r2SCAN gives Ca₂TaHfO₆ (R3) a V/N of 12.7 A^3/atom.
In the lab, TiSe2 (P-3m1) at ambient pressure shows a volume of 21.80 Å³/atom (diffraction). rev-vdW-DF2 gives 1T-TiSe₂ (P = 4 GPa, initial structure 1T (octahedral)) a V/N of 19.8 A^3/atom.
PBEsol gives K₃NbO₈ (I-42m) a V/N of 14.9 A^3/atom.
SOGGA11 predicts that InGa2AlP4 (P-42m) has a V/N of 21.7 A^3/atom.